DFT results

orthorhombic CaPdIn4 (space group Pmma, No. 51) / r2SCAN / electrons per atom (filled shells, Pd 4d): 9.3 / band centre from the Fermi level (filled shells, Pd 4d): -3.77 eV / electrons per atom (filled shells, In 5s): 1.2 / band centre from the Fermi level (filled shells, In 5s): -5.76 eV / electrons per atom (filled shells, In 5p): 2.2 / band centre from the Fermi level (filled shells, In 5p): -3.32 eV
rhombohedral BiFeIn2O6 (space group R3, No. 146) / r2SCAN+U / electron mass (in the ab plane): 18 m_e / electron mass (along c): 10 m_e
hexagonal Ga5O7(OH) (space group P6_3mc, No. 186) / r2SCAN / calculated band gap: 3.21 eV
tetragonal CaAu2AlSi (space group I-4m2, No. 119) / r2SCAN / bulk modulus: 92 GPa
hexagonal YNi2Sb (space group P6_3/mmc, No. 194) / r2SCAN / nearest neighbours (Ni–Sb): 2.57 Å / nearest neighbours (Y–Ni): 2.88 Å
tetragonal MnPd3Cu4 (space group I4/mmm, No. 139) / r2SCAN / mean Bader charge (Mn): 0.83 e / mean Bader charge (Pd): -0.38 e / mean Bader charge (Cu): 0.08 e
Au5ZnBi (space group P4/mmm) / r2SCAN / plasma frequency: 5.81 eV / rms Fermi velocity: 9.54 ×10⁵ m/s / resistivity times mean free path: 14.9 ×10⁻¹⁶ Ω m² / lowest plasma frequency: 5.47 eV / highest plasma frequency: 5.98 eV / resistivity times mean free path along best axis: 14.0 ×10⁻¹⁶ Ω m²
tetragonal Sr4AsSe2Cl (space group I4/mmm, No. 139) / r2SCAN with spin–orbit coupling / r2SCAN gap with the coupling: 1.46 eV
tetragonal TaFe9Al2 (space group P4/mmm, No. 123) / r2SCAN / interband ε2 (0.5 eV): 60 / interband ε2 (0.75 eV): 56 / interband ε2 (1 eV): 45 / interband ε2 (1.25 eV): 44 / interband ε2 (1.5 eV): 41 / interband ε2 (2 eV): 31
triclinic FeVO4 (space group P-1, No. 2) / r2SCAN+U / volume: 13.0 Å³/atom; vs observed: volume = 12.85 Å³/atom (diffraction)
tetragonal Sr2Pt4CuAs3 (space group P-4m2, No. 115) / r2SCAN / wavelength (dip in reflectance): 700 nm / reflectance (dip in reflectance): 44 %
BaSrMgS3 (space group Pnma) / r2SCAN+rVV10 / mean Bader basin volume (Ba): 25.9 Å³ / mean Bader basin volume (Sr): 19.5 Å³ / mean Bader basin volume (Mg): 6.2 Å³ / mean Bader basin volume (S): 34.2 Å³